Calculated properties

SeSn2TaTe7V (space group #6), P = 2 GPa
functional: r²SCAN+D3(BJ)
longest distance from Ta to its first shell of neighbours: 2.783 Å
change in volume: -6.541 %

Cd2Cu4S5Se (space group #156)
functional: PBEsol
calculated band gap: 0.00 eV

Al3NiRu (space group #156)
functional: PBEsol
elastic constant C33: 294.6 GPa
elastic constant C44: 66.84 GPa
Poisson's ratio (Hill average): 0.302
longitudinal speed of sound in a polycrystal: 6.545 km/s
transverse speed of sound in a polycrystal: 3.488 km/s
elastic Debye temperature: 476.1 K

GePb4S5 (space group #79)
functional: PET-MAD-S 1.6 (machine-learned potential)
volume: 25.8 Å³/atom

CuIrO4 (space group #65)
functional: r²SCAN
volume: 10.2 Å³/atom

Rh4NiPtAl6 (space group C2/m)
functional: HSE06
density of states within about 0.4 eV of the Fermi level: 0.217 states/eV per atom
shear modulus (Hill average): 96.61 GPa
Young's modulus (Hill average): 250.4 GPa
Poisson's ratio (Hill average): 0.296
longitudinal speed of sound in a polycrystal: 6.192 km/s
transverse speed of sound in a polycrystal: 3.332 km/s

As2GaNi7 (space group #139), (001) biaxial strain, ε = -1%
functional: r²SCAN
strain normal to the (001) plane: 1.335 %

CsNaS2Zn (space group #15), +1.5% axial strain in the [100] direction
functional: MACE-MPA-0+D3(BJ) (machine-learned potential)
volume: 25.9 Å³/atom

Ti3Nb3C4 (space group P3m1)
functional: mBEEF
density of states within about 0.2 eV of the Fermi level: 0.583 states/eV per atom

W3CrO12 (space group I4mm)
functional: PBEsol
reflectance at 589 nm: 30.50 %
refractive index at 589 nm: 2.958
refractive index at 193 nm: 1.000
extinction coefficient at 193 nm: 1.441

HfFeRhTl (space group F-43m)
functional: MACE-MPA-0 (machine-learned potential)
formation energy: -0.19 eV/atom

BiCaLaO6Zr (space group #146)
functional: vdW-DF-cx
calculated band gap: 3.39 eV

BiO2 (space group #136), Imma input geometry
functional: MS-B86bl
formation energy: -0.78 eV/atom

GeSbTi6 (space group #200)
functional: MACE-MPA-0 (machine-learned potential)
formation energy: -0.40 eV/atom

Ag5Al4 (space group P-1), +1.5% uniaxial strain along [001]
functional: SevenNet-0 (machine-learned potential)
energy relative to the unstrained cell: 0.552 meV/atom
uniaxial stress, positive in tension: 0.688 GPa

CdLi2S2Se2Si (space group #42)
functional: DD-RSH-CAM
onset of strong absorption (10 per μm): 4.579 eV
reflectance at 589 nm: 14.20 %
refractive index at 589 nm: 2.209
extinction coefficient at 589 nm: 0.000
refractive index at 193 nm: 2.720
extinction coefficient at 193 nm: 1.052

C20H17N3O3 (space group #1), P = 1 GPa
functional: HSE06+D3(BJ)
remark: doubtful: the cell isn't fully relaxed
volume: 9.0 Å³/atom
expt.: C20H17N3O3 (P1) at ambient pressure: volume 10.45 Å³/atom (293 K, diffraction)

C8H28F6N2O4V2 (space group #2)
functional: DD-r²SCANH
largest spin moment on one atom: 1.102 μB

Bi2O2Te (space group #139), +1% axial strain in the [110] direction
functional: r²SCAN
volume: 20.5 Å³/atom

MgS3SeZn3 (space group #8)
functional: PBEsol
formation energy: -0.90 eV/atom

Bi2Te3-type In2Te3, P = 2 GPa
functional: r²SCAN+D3(BJ)
volume: 29.3 Å³/atom
expt.: In2Te3 (F-43m) at ambient pressure: volume 35.18 Å³/atom (diffraction)

CoNi (space group C2/m)
functional: r²SCAN
density of states within about 0.2 eV of the Fermi level: 0.855 states/eV per atom
mean Fermi velocity: 3.363 10⁵ m/s
spin polarisation near the Fermi level: -69.88 %
largest spin moment on one atom: 1.967 μB
energy relative to the P4/nmm structure: 5.59 meV/atom
expt.: CoNi (alloy, Fm-3m): ordered moment 1.8 μB (for Co, neutron diffuse scattering)

Cd6SSeTe8Zn4 (space group #1), (001) biaxial strain, ε = +0.5%
functional: Stillinger-Weber (force field)
volume: 30.2 Å³/atom

InMgN (space group #129)
functional: LDA
density of states within about 0.2 eV of the Fermi level: 0.583 states/eV per atom

AgAl4NiRh2 (space group #38), P = 10 GPa
functional: PBEsol
volume: 12.8 Å³/atom

C2ZnN2 (space group I-42d), at 4 GPa
functional: r²SCAN
calculated band gap: 5.33 eV

Se8TiZr3 (space group #65), +3% strain along [010], no Poisson relaxation
functional: SOGGA
energy relative to the unstrained cell: 10.10 meV/atom
uniaxial stress, positive in tension: 4.282 GPa

CsAuBr2I (space group I4/mmm)
functional: PBEsol+D3(BJ)
formation energy: -1.09 eV/atom

F6NO2Pt (space group #65)
functional: MN15-L
net magnetic moment: 0.10 μB/atom

Li5NiTi2 (space group #139)
functional: AM05
density of states within about 0.2 eV of the Fermi level: 0.759 states/eV per atom

CuI6Ru (space group #12)
functional: PET-MAD-S 1.6 (machine-learned potential)
remark: doubtful: it includes the strain energy of another functional's geometry
formation energy: -0.26 eV/atom

CoFePt2 (space group #44)
functional: SOGGA
remark: doubtful: it includes the strain energy of another functional's geometry
formation energy: -0.02 eV/atom